Benchmark for C16H10CoN12 (C2/m)

### Volume
| source | value | notes |
|---|---|---|
| experiment | 11.77 Å³/atom | 293 K, diffraction |
| r²SCAN+rVV10 | 11.16 Å³/atom | calculated |